DFT results

* rhombohedral Hf3SrP4 (R-3m, no. 166): r²SCAN density 7.73 g/cm³, energy above competing phases 30 meV/atom, cohesive energy 5.69 eV/atom, states at Fermi level 0.26 per eV per atom
* γ-CuBr (F-43m): r2SCAN+rVV10 net moment 0.0 μB per atom
* orthorhombic Ti3ON2 (Immm, no. 71): r²SCAN logarithmic mean energy of the phonons that couple in r2SCAN 25.9 meV, London penetration depth without defects 45 nm, coherence length without defects in r2SCAN 19 nm, spread of the superconducting gap over the Fermi surface in r2SCAN 85 %, product of λ and the phonons' mean square energy in r2SCAN 1168 meV²
* Li2Hg2GePo5 (C2): HSE net moment 0.0 μB per atom
* hexagonal silica (SiO2) (P6/mmm, no. 191): HSE calculated least direct gap 7.15 eV, density 1.97 g/cm³, energy above competing phases 26 meV/atom [experiment: SiO2 (P42/mnm): optical gap = 8.75 eV (single crystal, 290 K, optical absorption threshold); SiO2 (hexagonal): density = 2650 kg/m³ (298 K)]
* monoclinic Ti3NaN4 (C2/m, no. 12): r²SCAN volume 10 Å³ per atom
* orthorhombic Al2CuSbSe2 (Cmc21, no. 36): HSE calculated band gap 1.2 eV
* orthorhombic AgPtPd2 (Cmmm, no. 65): GGA-PBEsol product of λ and the phonons' mean square energy 57 meV², logarithmic mean energy of the phonons that couple 13.5 meV
* tetragonal FeHf2H2 (I4/mmm, no. 139): r²SCAN root-mean-square Fermi velocity 4.17 10⁵ m/s
* tetragonal YCsO2 (I-42d, no. 122): r2SCAN, of the electrons alone, at long wavelengths refractive index 1.771, birefringence 0.032
* delafossite AgAlO2 (R-3m): HSE volume 11 Å³ per atom [experiment: AgAlO2 (P63/mmc): volume = 11.09 Å³/atom (diffraction)]
* orthorhombic PtLiKS3 (Cmcm, no. 63): r²SCAN density 4.70 g/cm³, cohesive energy 3.70 eV/atom
* tetragonal bismuth oxide (Bi2O3) (P-421c, no. 114): r²SCAN (remark: without LO-TO splitting) top optical phonon 634 cm⁻¹
* hexagonal La2CI (P63/mmc, no. 194): GGA-PBEsol lowest plasma frequency of any direction 0.70 eV, highest plasma frequency of any direction 3.51 eV, root-mean-square Fermi velocity 4.05 10⁵ m/s, resistivity times mean free path 24.5 10⁻¹⁶ Ω m², resistivity times mean free path, along the best axis 16.6 10⁻¹⁶ Ω m², resistivity times mean free path, along the worst axis 461.9 10⁻¹⁶ Ω m²
* rhombohedral ZnBe3Ti2 (R-3m, no. 166): GGA-PBEsol calculated band gap 0.0 eV
* orthorhombic IrRhNi (Imm2, no. 44): r²SCAN volume 13 Å³ per atom